We ran r²SCAN on Ba$_{2}$CoO$_{4}$ [Pnma, orthorhombic] (remark: not the ground state) and found that its lattice parameter a is 7.632 Å, its b-axis length is 5.874 Å and its lattice parameter c is 10.48 Å. When it is measured, a = 7.65, b = 5.85, c = 10.337 Å (diffraction, on the paper's own axes).
We ran r²SCAN on a (0001)-oriented film of Li$_{3}$Bi (about 8 Å thick) and found that its theoretical E$_{gap}$ is 1.31 eV.
We ran AM05 on the (100) facet of LaNi$_{2}$Ge$_{2}$ [I4/mmm, tetragonal] (4.2 Å film) and found that its surface formation energy is 1.51 J/m2.
When neutral W$_{\mathrm{Si}}$ in WSiC$_{2}$ [P6$_{3}$mc, hexagonal] (32-atom cell) is calculated with PBE, the electronic density of states near the Fermi level (within about 0.4 eV) is 0.411 states/eV per atom.
We ran r²SCAN on P$_{\mathrm{O}}$ in a sheet of SnO$_{2}$ (12.5% P) (remark: doubtful: the cells may be in different spin or electronic states, so their differences needn't come from the stated change) and found that its electron work function is 6.79 eV.
We ran PBE on the (100) facet of YB$_{4}$ [P4/mbm, tetragonal] (3.5 Å film) and found that its electronic density of states near the Fermi level (within about 0.2 eV) is 0.339 states/eV per atom.
We ran r²SCAN on the (110) facet of SnGe [F$\bar{4}$3m, cubic] (6.5 Å film, hydrogen-capped) and found that its E$_{vac}$ − E$_{CBM}$ is 3.51 eV.
When C substituting for N (site 6 of 6) in GaAlN2 [P3m1] (1 in 24) is calculated with r²SCAN, the lattice parameter a is 3.136 Å, the lattice parameter c is 15.45 Å, the average distance from the dopant site to its 4 nearest neighbors is 1.951 Å and the volumetric strain based on volume per atom is 0.540 %.
When In substituting for Ge in SiGeN2O [P21] (1 in 6) is calculated with PBEsol, the theoretical widest band gap in the vicinity of the Fermi level is 3.107 eV and the theoretical ε(lowest unoccupied) − ε(highest occupied) is 0.000 eV.
When BaC2N2S2 [C2/c] is calculated with PET-OMat-S (machine-learned potential), the average volume per atom is 22.9 Å^3/atom. In experiments on it, the volume is 21.29 Å³/atom (diffraction).
When the (11$\bar{2}$0) facet of LaAgO$_{2}$ [R$\bar{3}$m, rhombohedral] (7.6 Å film) is calculated with HSE06@PBE, the theoretical E$_{g}$^dir is 4.036 eV.
When an ultrathin sheet of ZrSn$_{3}$Se$_{8}$ [P$\bar{3}$m1, trigonal] (2 layers) is calculated with PBE+D3(BJ), the cleavage energy E$_{cl}$ is 0.39 J/m2.